| crystal | symmetry | system | functional | remark | result | observed |
|---|---|---|---|---|---|---|
| InZn8Y2Ag | Pmmm | - | PBE | - | density of states within about 0.4 eV of the Fermi level 0.448 states/eV per atom | - |
| V2MnCuSe7 | C2 | - | vdW-DF-C09 | - | density of states within about 0.4 eV of the Fermi level 0.555 states/eV per atom; spin polarisation near the Fermi level 19.00 %; largest spin moment on one atom 3.314 μB | - |
| B6N5Sb | Amm2 | - | GFN1-xTB (tight binding) | - | density of states within about 0.4 eV of the Fermi level 0.135 states/eV per atom | - |
| pyrite-type PtSb2 | - | - | PBEsol | - | density of states within about 0.4 eV of the Fermi level 0.173 states/eV per atom; shear modulus (Hill average) 62.31 GPa; Young's modulus (Hill average) 159.7 GPa; elastic constant C11 237.7 GPa; elastic constant C12 63.68 GPa; elastic constant C44 49.71 GPa | C11 = 260 GPa (pyrite, single crystal, 298 K, ultrasonic pulse-echo), C12 = 68 GPa (pyrite, single crystal, 298 K, ultrasonic pulse-echo), C44 = 59 GPa (pyrite, single crystal, 298 K, ultrasonic pulse-echo) |
| Ir4Mo2NbTaSi4 | Pm | biaxial ε_∥ = -1.6%, (001) plane | PBEsol | - | density of states within about 0.4 eV of the Fermi level 0.527 states/eV per atom; spin polarisation near the Fermi level 1.46 %; largest spin moment on one atom 0.205 μB; energy relative to the unstrained cell 11.32 meV/atom; mean in-plane stress, positive in tension -7.766 GPa | - |
| MoTe2 | P21/m | -2.4% biaxial strain in the (001) plane | LDA | - | density of states within about 0.4 eV of the Fermi level 0.359 states/eV per atom; energy relative to the unstrained cell 10.74 meV/atom; mean in-plane stress, positive in tension -3.195 GPa | - |
| Ti6HfN7 | C2/m | -2.4% uniaxial deformation along [001], cell otherwise fixed | PBE | - | density of states within about 0.4 eV of the Fermi level 0.400 states/eV per atom; energy relative to the unstrained cell 9.041 meV/atom; uniaxial stress, positive in tension -11.95 GPa | - |
| PtRh2Ni3Al6 | Pmm2 | +4.5% biaxial strain in the (100) plane | PBEsol | - | density of states within about 0.4 eV of the Fermi level 0.400 states/eV per atom; energy relative to the unstrained cell 37.95 meV/atom; mean in-plane stress, positive in tension 11.15 GPa | - |
| Ta2ZrHfO8 | P-4m2 | - | PBE | doubtful | density of states within about 0.4 eV of the Fermi level 0.551 states/eV per atom | - |
| InB5N5P | P3m1 | - | r2SCAN+rVV10 | - | density of states within about 0.4 eV of the Fermi level 0.142 states/eV per atom | - |
| Ni2CuSn | P3m1 | - | PBE | - | density of states within about 0.4 eV of the Fermi level 0.594 states/eV per atom | - |
| Sn6Mn6Hf | P6/mmm | - | PBE | - | density of states within about 0.4 eV of the Fermi level 0.550 states/eV per atom; spin polarisation near the Fermi level -4.64 %; largest spin moment on one atom 2.352 μB | ordered moment = 2.18 μB (powder, for Mn, 2 K, neutron diffraction) |